First-principles data

| Compound | Symmetry | Case | Method | Remark | Result | measured |
|---|---|---|---|---|---|---|
| tetradymite-type Sb2SeTe2 | R-3m | +3% biaxial strain in the (0001) plane, other dimensions held | PBE+D3(BJ) | - | strain energy 16.52 meV atom⁻¹; avg. in-plane stress (+ = tension) 2.813 GPa | - |
| CsCl-type CoFe | - | uniaxially strained by -1% along [110] | MEAM (force field) | - | strain energy 0.729 meV atom⁻¹; uniaxial stress (tension positive) -1.963 GPa | - |
| AuInSn | Cm, monoclinic | - | GGA-PBEsol | - | atomic volume 23.3 Å³/atom | - |
| Au₂AgSn | C2/m, monoclinic | at a pressure of 0.5 GPa | GGA-PBE | - | atomic volume 20.0 Å³/atom | - |
| CdInS2Br | C2/m | - | GGA-PBE | - | atomic volume 25.3 Å³/atom | - |
| Cs2Zn3N2S | P6/mmm | - | SevenNet-l3i5 (machine-learned potential) | without LO-TO splitting | ω_max(Γ) 780 cm⁻¹ | - |
| α-tin(II) oxide | - | uniaxially strained by +0.8% along [001] | DFT-LDA | - | atomic volume 16.4 Å³/atom | unstrained SnO (P4/nmm): volume = 18.13 Å³/atom (296 K, diffraction) |
| Co₄Al₃Fe | P4/mmm, tetragonal | (100) plane strained biaxially by +3%, remaining dimensions unchanged | rev-vdW-DF2 | - | net spin moment 0.67 μB/atom | - |
| Mg₃Hg₃Se₂Te₄ | P3m1, trigonal | same cell size and shape as Cd₃Hg₃Se₂Te₄ | PET-MAD-S 1.6 (machine-learned potential) | - | elastic tensor component C44 12.58 GPa; Poisson's ratio (Hill) 0.326; vL (polycrystal) 3.116 km/s; speed of sound (shear waves, polycrystal) 1.584 km/s; elastic Debye temperature θD 164.4 K | - |
| LiCaLaHf₃O₉ | P3m1, trigonal | - | HSE06@PBE | - | calculated smallest valence-to-conduction band gap at the same k-point 5.849 eV | - |
| gamma-copper monobromide | - | -1% equibiaxial strain in (111) | r²SCAN | - | atomic volume 22.4 Å³/atom | unstrained CuBr (F-43m): volume = 23.03 Å³/atom (diffraction) |
| ScCu₂GaO₄ | P312, trigonal | - | HSE | - | calculated band gap 3.05 eV | - |
| Cs₂SnBr₃I₃ | Fmm2, orthorhombic | applied [001]–[010] shear of +3% | PET-OMat-S (machine-learned potential) | - | strain energy 0.561 meV atom⁻¹; shear stress τ 0.132 GPa | - |
| Ca₂TiSiO₆ | P4/mmm, tetragonal | - | GGA-PBE | doubtful | harmonic average of the effective mass of holes over crystal directions 1.119 m_0 | - |
| ordered MoReS₃.₅Se₀.₅ | P3m1, trigonal | +4.5% equibiaxial strain in (0001) | DFT-LDA | - | DOS within ~0.4 eV of EF 0.452 states/eV per atom | - |
| bismuth iron oxide | R3c, rhombohedral | - | PW91 | not the ground state; doubtful: it includes the strain energy of another functional's geometry | formation energy -1.14 eV atom⁻¹ | - |
| Pt5B4 | P63/mmc | - | GGA-PBE | doubtful: it includes the strain energy of another functional's geometry | formation energy 0.00 eV atom⁻¹ | - |
| W | Im-3m | - | GGA-PBE | - | atomic volume 16.1 Å³/atom | volume = 15.85 Å³/atom (298 K, diffraction) |
| TiTa2Nb2N5 | C2/m | +1% biaxial strain in the (001) plane | SevenNet-l3i5 (machine-learned potential) | - | atomic volume 10.8 Å³/atom | - |
| half-Heusler ScNiBi | F-43m | -1.6% biaxial strain in the (001) plane | GGA-PBE | without LO-TO splitting | ω_max(Γ) 227 cm⁻¹ | - |
| ordered ThPSe₀.₅S₀.₅ | P2₁/m, monoclinic | at a pressure of 4 GPa | r²SCAN | - | DOS within ~0.4 eV of EF 0.237 states/eV per atom | - |
| Mg2GeSiN4 | Pc | at 2.5 GPa | GGA-PBEsol | - | softest optical mode frequency at q = 0 (negative if unstable) 167.7 cm⁻¹; average high-frequency dielectric constant 4.687; directionally averaged long-wavelength refractive index 2.165 | - |
| LaNdO3 | P3m1 | - | SevenNet-l3i5 (machine-learned potential) | - | formation energy -3.39 eV atom⁻¹ | - |
| zinc silicon nitride | P3m1, trigonal | -1.2% equibiaxial strain in (0001) | GGA-PBE | - | a-axis lattice constant 3.036 Å; cell parameter along the c axis 5.298 Å; mass density 4.771 g/cm³; average nearest-neighbour interatomic distance 1.784 Å; smallest first-neighbour distance of zinc 1.951 Å; distance from Zn to its farthest first-shell neighbor 2.118 Å | - |